First-principles data

With DFT (PBE), we obtain for TiCr2Sn6 [C222] (remark: doubtful) a mean density of states in a window of roughly ±0.2 eV centred on E$_F$ of 0.670 states/eV per atom, a spin polarisation of the electronic states near the Fermi level of 4.48 % and a largest single-site spin moment (m$_{max}$) of 2.985 Bohr magnetons.
Calculations on NiO [R-3m] with DFT (PBEsol) yield a G$_H$ of 77.14 GPa, an E$_{VRH}$ of 207.6 GPa, a single-crystal elastic constant C11 of 323.9 GPa, a single-crystal elastic constant C12 of 166.9 GPa, a single-crystal elastic constant C13 of 186.5 GPa and a single-crystal elastic constant C33 of 289.5 GPa. As measured, it has a shear modulus of 89.5 GPa (trigonal, single crystal, 300 K, Hill average from single-crystal constants, ultrasonic pulse) and a Young's modulus of 231.9 GPa (single crystal, 298 K, Voigt-Reuss-Hill average of measured pseudocubic elastic constants).
Calculations on RuMoSi [F-43m] with DFT (PBEsol) yield a crystal density of 7.850 g cm⁻³, a mean nearest-neighbor separation of 2.491 Å, a unit-cell parameter a of 5.754 Å and an average nearest-neighbor distance at the 8-coordinate Ru site of 2.491 Å.
Calculations on Al$_3$Ni$_2$Pt [Fmm2] with r2SCAN meta-GGA yield a unit-cell parameter a of 4.739 Å, a unit-cell edge length b of 8.277 Å, a length of lattice vector c of 8.165 Å, a crystal density of 8.160 g cm⁻³, a mean nearest-neighbor separation of 2.416 Å and a min. Al–1NN distance of 2.419 Å.
Calculations on BaAlGeH [P3m1] with DFT (PBEsol) yield a reciprocal of the direction-averaged inverse hole effective mass of 0.610 m0.
With r2SCAN+D3(BJ), we obtain for CaSrO$_2$ [P-6m2] a volume per atom of 15.2 Å^3/atom.
Calculations on MoSiC$_2$ [R3m] with revTPSS (remark: doubtful: it includes the strain energy of another functional's geometry) yield an E$_{form}$ of 0.25 eV atom⁻¹.
Calculations on La3ReO8 [Cmcm] (+2.25% shear strain between [010] and [100]) with HSE06@PBE yield a theoretical minimum direct band gap of 3.439 eV.
With TPSS, we obtain for Cd$_4$S$_2$TeSe [Amm2] (remark: doubtful: it includes the strain energy of another functional's geometry) an E$_{form}$ of -0.53 eV atom⁻¹.
Calculations on Pt$_4$GeSi$_3$ [Cm] (+2.25% [100]/[001] shear strain) with PET-OMat-S (machine-learned potential) yield a strain energy of 2.287 meV per atom and a shear stress τ of 2.020 GPa.
With r2SCAN meta-GGA, we obtain for VAlO$_4$ [Cmmm] (lattice fixed to that of GaVO$_4$) a mean nearest-neighbor separation of 1.893 Å and an average nearest-neighbor distance at the 6-coordinate Al site of 1.944 Å.
Calculations on SnCu$_6$Sb [Pmm2] (uniaxial [001] strain of -1.5%) with PET-OMAD-S (machine-learned potential) yield a volume per atom of 13.9 Å^3/atom.